## Sr2HfSnN4 in R-3m
r2SCAN meta-GGA results
net magnetic moment: 0.0 μB per atom

## AuTeCl in P21/c
r2SCAN+rVV10 results
density: 7.42 g/cm³
energy above competing phases: -2 meV/atom
cohesive energy: 2.94 eV/atom

## Fe2CoNi in Fm-3m
r2SCAN meta-GGA results
lead of parallel spins over the best other order: 166 meV per magnetic atom

## CsTi2Cl7 in P21/m
r2SCAN meta-GGA results
volume: 28 Å³ per atom
experiment: CsTi2Cl7 (P2/c): volume 26.16 Å³/atom (diffraction)

## calcium sulfate in Cmcm, spin-unpolarized
DFT (PBE) results
bulk modulus: 59 GPa
experiment: CaSO4 (anhydrite, Cmcm): bulk modulus 54.9 GPa (single crystal, 298 K, adiabatic)

## Ba2CrOsO6 in P63mc, transition: Curie
r2SCAN linear response, mean field results
mean-field Curie temperature by linear response: 1011 K

## AgScP2Se6 in P-31c
HSE06 hybrid DFT results
calculated band gap: 2.4 eV

## nickel rhodite in Imma
r2SCAN meta-GGA results
calculated band gap: 0.7 eV

## vanadium(II) chloride in Pmmn
r2SCAN+U results
density: 2.97 g/cm³
energy above competing phases: 75 meV/atom
experiment: VCl2 (P-3m1): density 3.09 g/cm³ (293 K)

## SrPbF6 in R-3
HSE06 hybrid DFT results
calculated least direct gap: 5.14 eV

## rocksalt rubidium chloride
DD-r2SCANH with spin-orbit coupling results
excess of the least direct gap over the band gap by DD-r2SCANH: 0.00 eV

## ordered Rb1.5K0.5NaP in P-4m2
r2SCAN+rVV10 results
net magnetic moment: 0.0 μB per atom

## Mn3B in Cmcm
r2SCAN meta-GGA results
net magnetic moment: 0.0 μB per atom

## lithium orthovanadate in I-42m
HSE06 hybrid DFT results
calculated least direct gap: 5.81 eV
experiment: Li3VO4 (Pmn21): optical gap 3.87 eV (single crystal, UV-visible transmission edge)

## AgBi2O2I3 in P4/nmm
r2SCAN+rVV10 results
formation energy: -0.9 eV per atom

## Ba2InO2N in Cmc21
r2SCAN+rVV10 results
density: 6.54 g/cm³
energy above competing phases: 84 meV/atom
cohesive energy: 4.79 eV/atom

## Tb3TiBi5 in P63/mcm
r2SCAN+rVV10 results
remark: 4f moments left out
net magnetic moment: 0.0 μB per atom

## NaEuCl3 in R3c
r2SCAN+rVV10 results
formation energy: -2.5 eV per atom

## BaGdCuO2(BO3) in P4bm
r2SCAN meta-GGA results
density: 6.70 g/cm³
energy above competing phases: -6 meV/atom
cohesive energy: 6.09 eV/atom

## Ni2BeGaGe in P3m1
DFT (PBEsol) results
net magnetic moment: 0.0 μB per atom

## KVCl3 in P63/mmc
r2SCAN+rVV10 results
calculated band gap: 2.6 eV

## TlBaFe3O6 in R3
a learned potential, which relaxed it where DFT didn't results
volume, as a learned potential alone relaxes it: 16.08 Å³ per atom
formation energy, as a learned potential alone relaxes it: -1.698 eV per atom
energy above rivals, as a learned potential alone relaxes it: 182 meV per atom

## LiNbVF6 in P42nm
r2SCAN meta-GGA results
calculated band gap: 1.0 eV

## aluminum antimonate in P21212
DFT (PBE) results
net magnetic moment: 0.0 μB per atom